Calculated properties

We ran WC on the (001) surface of La2NTe (space group P4/nmm) (9.3 Å film) and found that its calculated band gap is 0.00 eV.
When the (001) surface of Ca2BiF (space group P21/c) (10.3 Å film) is calculated with BEEF-vdW, the calculated band gap is 1.47 eV.
We ran HSE12s on Ce2Cu2In (space group P4/mbm, tetragonal) and found that its calculated band gap is 0.00 eV.
We ran HSE06 on a (101) surface slab of AuCu8 (~10 Å thick ({311} of the parent cubic lattice), outermost Cu replaced by Ag) and found that its calculated band gap is 0.00 eV.
When the (001) surface of ScTiNi (space group Pnma) (7.3 Å film) is calculated with HSE06, the calculated band gap is 0.00 eV.
When silica (SiO2) (space group P1, triclinic) is calculated with HSE06, the calculated band gap is 7.57 eV. In experiments on SiO2 (amorphous), the band gap is 8.8 eV (photoconductivity threshold taken as the gap).
When Cu2GeMnTe4 (space group Fmm2, orthorhombic) is calculated with PBEsol, the calculated band gap is 0.00 eV.
We ran N12-SX on the (100) surface plane of BrF2KPb (space group Cmcm, orthorhombic) (d_slab = 8.9 Å) and found that its calculated band gap is 5.05 eV.
When InScZr (space group I4mm, tetragonal) is calculated with HSE06, the calculated band gap is 0.00 eV.
We ran PBEsol on a (11-20) film of NaAcTe2 (about 9 Å thick ({110} on the underlying cubic axes)) and found that its calculated band gap is 1.62 eV.
We ran HSE06 on the (001) surface plane of O6TaTi2 (space group P4_2/mnm, tetragonal) (d_slab = 13.4 Å) and found that its calculated band gap is 0.00 eV.
When the (001) surface plane of PtV11 (space group Immm, orthorhombic) (d_slab = 6.2 Å) is calculated with HSE06, the calculated band gap is 0.00 eV.
We ran PBEsol on BiCsRbTl (space group Imm2, orthorhombic) and found that its calculated band gap is 0.00 eV.
We ran r²SCAN+SOC on IrSb (space group P6_3/mmc, hexagonal) and found that its calculated band gap is 0.00 eV.
When a (010) surface slab of RuSeSn (roughly 9 angstroms thick, using the ordered phase's crystallographic axes) is calculated with LDA, the calculated band gap is 0.00 eV.
We ran LDA on the (001) surface plane of trinickel phosphide (Ni3P) (space group Cmcm, orthorhombic) (d_slab = 13.1 Å) and found that its calculated band gap is 0.00 eV. Experimentally, bulk Ni3P (I-4) has a band gap of 0 eV (a metal, no gap).
When KS2Sm (space group R-3m, rhombohedral) is calculated with PBEsol+SOC, the calculated band gap is 0.00 eV.
When In2SeTi6 (space group Fm-3m, cubic) is calculated with HSE06 (remark: doubtful: the gap is so narrow that the bands may be crossed or inverted), the calculated band gap is 0.08 eV.
When the (10-10) surface plane of Cu2IrMg3 (space group P-3m1, trigonal) (d_slab = 7.6 Å) is calculated with PBEsol, the calculated band gap is 0.00 eV.
When the (100) surface of Cu2ZnAl2 (space group Pmmn) (6.1 Å film) is calculated with r²SCAN+rVV10, the calculated band gap is 0.00 eV.
When a nanosheet of BiBr6Rh (space group C2, monoclinic) (number of layers: 3) is calculated with HISS, the calculated band gap is 3.02 eV.
When Ni6In2N (space group Fm-3m) is calculated with LAK, the calculated band gap is 0.00 eV.
When ordered InTe0.25Se0.5S0.25 (space group Pm, monoclinic) is calculated with r²SCANh, the calculated band gap is 1.34 eV.
When a nanosheet of SeTeZr (space group P2_1/m, monoclinic) (layer count 1) is calculated with HSE06+D3(BJ), the calculated band gap is 0.37 eV.
We ran HSE06 on the (100) surface plane of ordered In0.5Al0.5Se (space group P-1, triclinic) (d_slab = 14.8 Å) and found that its calculated band gap is 1.45 eV.
We ran r2SCAN on Pd2PtF9 (space group P321) and found that its calculated band gap is 0.00 eV.
When InB4N5 (space group Cm) is calculated with HSE06, the calculated band gap is 3.50 eV.
When VFeGa (space group I4mm) is calculated with HSE06, the calculated band gap is 0.00 eV.
When Al4Ca2PdPt5 (space group Cmmm, orthorhombic) is calculated with HSEsol, the calculated band gap is 0.00 eV.
We ran HSEsol on a sheet of LaTlI (space group P-3m1) (2 layers) and found that its calculated band gap is 0.61 eV.
We ran HSE06 on CrMo4 (space group I4/m, tetragonal) and found that its calculated band gap is 0.00 eV.
We ran evGW0@r²SCAN on Ag2GeS3 (space group Cmc21) and found that its calculated band gap is 1.82 eV. In experiments on it, the optical gap is 2.04 eV (extrapolated as for an indirect gap, at an unstated temperature, by diffuse reflectance, on a polycrystalline sample).